Simulation summary

Crystal; Symmetry; Case; Method; Remark; Result; observed
CV2; P-3m1, no. 164; -1.2% strain applied along the [0001] axis; HISS; -; calculated bandgap energy 0.00 eV; unstrained VC0.5 (alloy, orthorhombic, Pbcn): band gap 0 eV (a metal, no gap)
K3SiTe3; C2/m, no. 12; -; HSE; -; calculated smallest valence-to-conduction band gap at the same k-point 2.933 eV; -
SrHg5Bi4; P-3m1; -; HSE; -; calculated bandgap energy 0.00 eV; -
manganese platinum telluride MnPtTe; R3m, no. 160; [1-100] axis strained by -1.5%, remaining dimensions unchanged; r²SCAN; -; "DOS within ~0.4 eV of E_F 0.171 states/eV per atom; maximum site-projected spin moment 4.278 μB"; -
lithium ruthenium selenide LiRuSe3; R-3, no. 148; -; r²SCAN; -; enthalpy of formation -0.48 eV atom⁻¹; -
titanium oxide TiO2; P6222, no. 180; starting from the P6222 structure; AM05; -; volume 19.8 Å³ per atom; TiO2 (P42/mnm): volume 10.39 Å³/atom (diffraction)
Li2RaGeSe4; I-42m, no. 121; -0.8% strain applied along the [100] axis; PET-MAD-S 1.6 (machine-learned potential); -; "strain-induced change in total energy 0.167 meV/atom; longitudinal stress in uniaxial tension (+) or compression (−) -0.264 GPa"; -
Pt3Ge; P63/mmc; on the lattice of Ni3Ge; GGA-PBEsol; -; DOS within ~0.2 eV of E_F 0.438 states/eV per atom; -
Co-Pt-Cu compound Co2PtCu2; R-3m, no. 166; -; SevenNet-0 (machine-learned potential); -; volume 12.5 Å³ per atom; -
coesite (SiO2); -; -; DD-RSH-CAM; -; calculated bandgap energy 10.44 eV; SiO2 (amorphous, fused silica): band gap 9.0 eV (298 K)
SnSiTe3; P-31m, no. 162; biaxially strained by +1.5% in the (0001) plane, cell otherwise fixed; HSE; -; DOS within ~0.2 eV of E_F 0.346 states/eV per atom; -
Nb4MoSi3C8; P3m1, no. 156; -; r²SCAN; -; DOS within ~0.4 eV of E_F 0.436 states/eV per atom; -
Ru-Sn compound RuSn2; P4/mmm, no. 123; -; SCAN; -; "DOS within ~0.2 eV of E_F 0.481 states/eV per atom; mean Fermi velocity ⟨v_F⟩ 2.734 10⁵ m/s"; -
Ta-W-Cu compound TaW2Cu; Fm-3m, no. 225; -; EAM (force field); without LO-TO splitting; highest phonon wavenumber at q = 0 (without LO–TO splitting) 193 cm^-1; -
Cu2CdSiO4; Ama2, no. 40; -; MACE-MPA-0 (machine-learned potential); without LO-TO splitting; highest phonon wavenumber at q = 0 (without LO–TO splitting) 873 cm^-1; -
Mn-Fe-Ga compound MnFe6Ga6; Immm, no. 71; -; GGA-PBEsol; -; volume 13.3 Å³ per atom; -
Ba3GeBr2; Immm; -; PET-OMat-S (machine-learned potential); -; "Voigt–Reuss–Hill shear modulus 10.52 GPa; E_VRH 26.55 GPa; VRH Poisson's ratio 0.262; speed of sound (longitudinal, polycrystalline) 2.727 km s⁻¹; transverse elastic wave velocity in the polycrystal 1.550 km s⁻¹; Debye characteristic temperature from elastic data 149.1 K"; -
Mo-Ag-Co-Al compound Mo2Ag2CoAl3; P4mm, no. 99; -; SCAN; -; net magnetization 0.30 μB/atom; -
Pb2NbTaO6; P4/mmm; at 12 GPa; GGA-PBEsol; -; calculated bandgap energy 0.00 eV; -
Ba2Al2P2O; I4/mmm, no. 139; -; HSE; -; calculated bandgap energy 0.00 eV; -
ScGaH4F2; I4/mmm, no. 139; -; SevenNet-0 (machine-learned potential); -; lowest q = 0 optical phonon frequency ν_opt (minus sign if imaginary) -417.7 cm^-1; -
CuAl3P2Se2; P-4m2, no. 115; -; PBEsol+U+SOC; -; lowest q = 0 optical phonon frequency ν_opt (minus sign if imaginary) 63.00 cm^-1; -
wolframite-type MnMoO4; P2/c, no. 13; -; AM05; not the ground state; calculated bandgap energy 0.23 eV; -
IrAlO4; Pmmn; -; r²SCAN; -; "theoretical density 7.998 g/cm^3; average nearest-neighbor distance 1.895 Å; unit-cell parameter a 6.265 Å; b 6.278 Å; c lattice constant 5.980 Å"; -